First-principles data

According to HISS, hafnia (Pbca) has a calculated band gap of 6.91 eV. In experiments on HfO2 (phase not stated), the band gap is 5.6 eV.

At the optB88-vdW level, TaNbB4 (Pmmm) (1 + 1 superlattice) shows a D(E) averaged from about 0.4 eV below to about 0.4 eV above E<sub>F</sub> of 0.335 states/eV per atom.

At the HSE06+BSE level, ZrSiO4 (I41/a) (on the lattice of ZrGeO4) shows a ground-state direct-exciton binding energy of 0.948 eV, a lowest bright exciton energy of 4.777 eV and a BSE refractive index at 589 nm of 2.074. Experiment gives unstrained ZrSiO4 (zircon, I41/amd) a refractive index of 1.97 (approximate mean index).

According to GW (G0W0 from HSE06), NaHO (Cmc21) has a calculated smallest direct gap of 7.495 eV.

According to hybrid DFT (HSE06), Ta3NbPd8 (C2/m) has a D(E) averaged from about 0.4 eV below to about 0.4 eV above E<sub>F</sub> of 0.453 states/eV per atom.

According to rev-vdW-DF2, platinum disulfide (R-3m) (biaxially strained by -2.4% in the (0001) plane) has a calculated smallest direct gap of 0.950 eV.

At the HISS level, W<sub>3</sub>V (Fm-3m) shows a calculated band gap of 0.00 eV.

At the DFT (r2SCAN) level, ScGa<sub>4</sub>N<sub>5</sub> (I4/m) (remark: doubtful) shows a reciprocal of the direction-averaged inverse hole effective mass of 0.553 m_e.

According to DFT (PBEsol), CaZnSSe (P-4m2) has a heat of formation of -1.19 eV/atom.

At the DFT (PBEsol) level, ZnTiPt<sub>6</sub> (P4/mmm) shows an intrinsic resistivity at 300 K of 18.2 μΩ-cm.

According to DFT (PBEsol), BiNbO4 (I41/a) (remark: doubtful: the cell is unstable against strain in DFT) has a C<sub>11</sub> of 196.5 GPa, a C<sub>12</sub> of 136.2 GPa, a C<sub>13</sub> of 72.62 GPa, a C<sub>33</sub> of 163.2 GPa and a C<sub>44</sub> of 25.75 GPa.

According to hybrid DFT (HSE06), Hf2PdAl3 (R-3m) has a lowest q = 0 optical phonon frequency ν<sub>opt</sub> (minus sign if imaginary) of 111.2 cm-1.

At the DFT (PBEsol) level, MgBe2Sb2 (P-3m1) shows a D(E) averaged from about 0.2 eV below to about 0.2 eV above E<sub>F</sub> of 0.090 states/eV per atom.

At the optB88-vdW level, cubic antiperovskite Ba<sub>3</sub>SnO (remark: doubtful: the differences between the cells may be largely numerical noise or rounding; without LO-TO splitting) shows a maximum zone-center phonon frequency (no LO-TO splitting) of 178 cm-1.

At the r²SCAN+rVV10 level, Nb5Cr (Cmmm) (at 15 GPa) shows an average volume per atom of 15.7 Å^3/atom.

According to r²SCAN+SOC, Si<sub>3</sub>Ge<sub>3</sub>N<sub>8</sub> (Cc) has a calculated band gap of 4.08 eV.

According to MACE-MPA-0+D3(BJ) (machine-learned potential), Ga3Al3TeSe2S3 (P31m) has an average volume per atom of 24.4 Å^3/atom.

According to DFT (r2SCAN), SrCuZn<sub>2</sub>In (Imm2) has a total EPC strength λ of 0.502 and a 300 K electron mean free path of 7.340 nm.

At the PBE0+SOC level, Ba2SiO4 (Fddd) (on the lattice of Sr2SiO4) shows a calculated band gap of 6.81 eV.

According to DFT (PBEsol), bismuth tantalate (Cmc2<sub>1</sub>) has an average volume per atom of 13.8 Å^3/atom. Experimentally, BiTaO4 (Pnna) has a volume of 13.72 Å³/atom (diffraction).

At the GFN1-xTB (tight binding) level, Pd<sub>7</sub>Ga (Fm-3m) shows a lowest q = 0 optical phonon frequency ν<sub>opt</sub> (minus sign if imaginary) of 62.82 cm-1.

According to N12, B3GaN4 (P3m1) has a calculated band gap of 3.12 eV.

At the revTPSS level, Hf4ZnGa (I422) shows a D(E) averaged from about 0.2 eV below to about 0.2 eV above E<sub>F</sub> of 0.858 states/eV per atom.

At the SevenNet-0+D3(BJ) (machine-learned potential) level, Al2Se5 (C2/m) (-3% uniaxial strain along [010], other dimensions held) shows a lowest q = 0 optical phonon frequency ν<sub>opt</sub> (minus sign if imaginary) of -102.5 cm-1.